Simulation summary

| Formula | Space group | Theory | Remark | Result | measured |
|---|---|---|---|---|---|
| Al4PAs3 | I-42m | GFN1-xTB (tight binding) | - | elastic stiffness constant C44 41.81 GPa; polycrystalline Poisson's ratio ν (Hill average) 0.305; H_V (empirical estimate) 4.638 GPa; polycrystalline P-wave velocity 5.587 km s⁻¹; shear sound speed (polycrystalline) 2.961 km s⁻¹; Debye temperature Θ_D from the average sound velocity 354.1 K | - |
| ordered HgS0.25Te0.75 | P-4m2, #115 | DFT-PBE | doubtful | elastic stiffness constant C44 16.44 GPa; polycrystalline Poisson's ratio ν (Hill average) 0.358; polycrystalline P-wave velocity 2.670 km s⁻¹; shear sound speed (polycrystalline) 1.255 km s⁻¹; Debye temperature Θ_D from the average sound velocity 129.6 K | - |
| Hf2Zr2C3N | R-3m | PET-OMat-S (machine-learned potential) | - | elastic stiffness constant C44 171.3 GPa; polycrystalline Poisson's ratio ν (Hill average) 0.211; polycrystalline P-wave velocity 6.801 km s⁻¹; shear sound speed (polycrystalline) 4.114 km s⁻¹; Debye temperature Θ_D from the average sound velocity 582.1 K | - |
| FePd3Cu3Al | P-4m2, #115 | PET-OMat-S (machine-learned potential) | - | elastic stiffness constant C44 71.51 GPa | - |
| TiSiO4 | I-4, #82 | rigid-ion Morse (force field) | - | elastic stiffness constant C44 52.82 GPa; polycrystalline Poisson's ratio ν (Hill average) 0.357; polycrystalline P-wave velocity 8.936 km s⁻¹; shear sound speed (polycrystalline) 4.216 km s⁻¹; Debye temperature Θ_D from the average sound velocity 520.3 K | - |
| Cs2CuBiF6 | P4/mmm, #123 | PET-MAD-S 1.6 (machine-learned potential) | - | elastic stiffness constant C44 17.46 GPa | - |
| Mo | - | DFT-PBEsol | - | elastic stiffness constant C44 109.8 GPa | C44 = 109.2 GPa (bcc, 298 K) |
| 1T-HfS2 | P-3m1 | PET-OMAD-S+D3(BJ) (machine-learned potential) | - | elastic stiffness constant C44 19.74 GPa; polycrystalline Poisson's ratio ν (Hill average) 0.227 | - |
| NbMoN2 | P-6m2, #187 | SevenNet-0 (machine-learned potential) | - | elastic stiffness constant C44 56.91 GPa | - |
| MnAl3N | P4/mmm, #123 | SevenNet-l3i5 (machine-learned potential) | doubtful: it relaxed to a cell whose proportions differ from the given one's by over 8% | elastic stiffness constant C44 3.66 GPa | - |
| Y5Al2N7 | R-3m | PET-MAD-S 1.6 (machine-learned potential) | - | elastic stiffness constant C44 121.5 GPa; polycrystalline Poisson's ratio ν (Hill average) 0.261; polycrystalline P-wave velocity 7.378 km s⁻¹; shear sound speed (polycrystalline) 4.195 km s⁻¹; Debye temperature Θ_D from the average sound velocity 592.9 K | - |
| TaMo2W4Al | P4/mmm, #123 | MACE-MPA-0 (machine-learned potential) | - | elastic stiffness constant C44 91.22 GPa; polycrystalline Poisson's ratio ν (Hill average) 0.353; polycrystalline P-wave velocity 5.292 km s⁻¹; shear sound speed (polycrystalline) 2.522 km s⁻¹; Debye temperature Θ_D from the average sound velocity 335.1 K | - |
| ZnHfO3 | R3c, #161 | SevenNet-0 (machine-learned potential) | - | elastic stiffness constant C44 70.21 GPa; polycrystalline Poisson's ratio ν (Hill average) 0.326; polycrystalline P-wave velocity 5.821 km s⁻¹; shear sound speed (polycrystalline) 2.960 km s⁻¹; Debye temperature Θ_D from the average sound velocity 433.4 K | - |
| CuPt-ordered InP0.5As0.5 | - | DFT (LDA) | doubtful | elastic stiffness constant C44 26.55 GPa; polycrystalline Poisson's ratio ν (Hill average) 0.300; H_V (empirical estimate) 4.463 GPa; polycrystalline P-wave velocity 4.415 km s⁻¹; shear sound speed (polycrystalline) 2.360 km s⁻¹; Debye temperature Θ_D from the average sound velocity 264.1 K | - |
| Pt4AgZnIn2 | P4/mmm | PET-OMat-S (machine-learned potential) | - | elastic stiffness constant C44 54.72 GPa | - |
| NdIrGe3 | I4mm, #107 | PET-OMat-S (machine-learned potential) | - | elastic stiffness constant C44 35.15 GPa; polycrystalline Poisson's ratio ν (Hill average) 0.326; polycrystalline P-wave velocity 4.025 km s⁻¹; shear sound speed (polycrystalline) 2.044 km s⁻¹; Debye temperature Θ_D from the average sound velocity 251.0 K | - |
| AlNbTe2 | P-3m1, #164 | MACE-MPA-0 (machine-learned potential) | - | elastic stiffness constant C44 24.13 GPa; polycrystalline Poisson's ratio ν (Hill average) 0.181; polycrystalline P-wave velocity 3.175 km s⁻¹; shear sound speed (polycrystalline) 1.982 km s⁻¹; Debye temperature Θ_D from the average sound velocity 224.6 K | - |
| WS3 | P4/nmm, #129 | PET-MAD-S 1.6 (machine-learned potential) | - | elastic stiffness constant C44 9.33 GPa; polycrystalline Poisson's ratio ν (Hill average) 0.272 | - |
| NaBi | P4/mmm, #123 | SevenNet-0 (machine-learned potential) | - | elastic stiffness constant C44 4.73 GPa; polycrystalline Poisson's ratio ν (Hill average) 0.347; polycrystalline P-wave velocity 2.235 km s⁻¹; shear sound speed (polycrystalline) 1.082 km s⁻¹; Debye temperature Θ_D from the average sound velocity 117.6 K | Debye temperature = 140 K (tetragonal, calorimetric, low-temperature heat capacity) |
| In4PAs3 | I-42m | DFT-PBE | - | elastic stiffness constant C44 35.16 GPa; polycrystalline Poisson's ratio ν (Hill average) 0.278; H_V (empirical estimate) 4.009 GPa; polycrystalline P-wave velocity 4.096 km s⁻¹; shear sound speed (polycrystalline) 2.270 km s⁻¹; Debye temperature Θ_D from the average sound velocity 245.6 K | - |
| PbGe3 | P3m1, #156 | SevenNet-l3i5 (machine-learned potential) | - | elastic stiffness constant C44 10.60 GPa | - |
| B2PN | P-4m2, #115 | PET-OMAD-S (machine-learned potential) | - | elastic stiffness constant C44 230.4 GPa | - |
| Zr3Si3N8 | R3, #146 | PET-OMat-S+D3(BJ) (machine-learned potential) | - | elastic stiffness constant C44 73.65 GPa; polycrystalline Poisson's ratio ν (Hill average) 0.289; polycrystalline P-wave velocity 7.269 km s⁻¹; shear sound speed (polycrystalline) 3.959 km s⁻¹; Debye temperature Θ_D from the average sound velocity 579.0 K | - |
| TiWAl6 | P4/mmm, #123 | PET-OMat-S (machine-learned potential) | - | elastic stiffness constant C44 91.45 GPa; polycrystalline Poisson's ratio ν (Hill average) 0.228; polycrystalline P-wave velocity 6.572 km s⁻¹; shear sound speed (polycrystalline) 3.902 km s⁻¹; Debye temperature Θ_D from the average sound velocity 516.8 K | - |